Calculations on wurtzite LiF with PET-MAD-S 1.6 (machine-learned potential) (remark: without LO-TO splitting) yield a highest phonon wavenumber at q = 0 (without LO–TO splitting) of 520 1/cm. Experiment gives LiF (Fm-3m) a highest zone-centre phonon of 305.2 cm⁻¹.
With r2SCAN meta-GGA, we obtain for akimotoite (MgSiO3) [R-3] a formation enthalpy of -2.96 eV/atom. In experiments on it, the formation enthalpy is -1486.6 kJ/mol, or -3.0815 eV/atom (ilmenite, 298.15 K).
Calculations on GdScTe₂ [R-3m] with SCAN (remark: doubtful) yield a DOS within ~0.2 eV of EF of 0.646 states/eV per atom and a spin polarization near the Fermi level of -10.24 %.
Calculations on TbY₃Co₄Si₄ [P4mm] with DFT (PBE) yield a lattice constant a of 3.993 Å and a length of lattice vector c of 13.20 Å.
With GFN1-xTB (tight binding), we obtain for TiGeSi₄N₈ [F-43m] a volume per atom of 9.3 A^3/atom.
Calculations on CsGaRe₂O₆ [P4/mmm] with PET-OMat-S (machine-learned potential) yield a volume per atom of 13.8 A^3/atom.
With PET-OMat-S (machine-learned potential), we obtain for IrRhAl2 [P4/mmm] a bulk modulus B0 of 209 GPa.
Calculations on SiSn [Fm-3m] with r2SCAN meta-GGA yield a bulk modulus B0 of 73 GPa.
Calculations on ZnS [F-43m] (on the lattice of ZnSe) with DFT-LDA yield a computed minimum direct band gap of 1.392 eV. As measured, ZnS (sphalerite, F-43m) has a band gap of 3.8 eV (p-type).
With DFT (PBE), we obtain for Fe₆ZnGa [P2/m] a crystal density of 8.009 g cm⁻³, a mean nearest-neighbour (NN) spacing of 2.479 Å, a lattice constant a of 2.525 Å, a cell length b of 7.962 Å, a length of lattice vector c of 4.984 Å and a lattice angle β of the conventional cell of 103.4 degrees.
With DFT (PBEsol), we obtain for Ni₃Al [Fm-3m] a softest optical mode frequency at q = 0 (negative if unstable) of 190.2 1/cm.
With PBE0@PBE, we obtain for CaF2 [Fm-3m] a computed E_gap of 10.29 eV. In the lab, it shows a band gap of 12.0 eV (approximate value).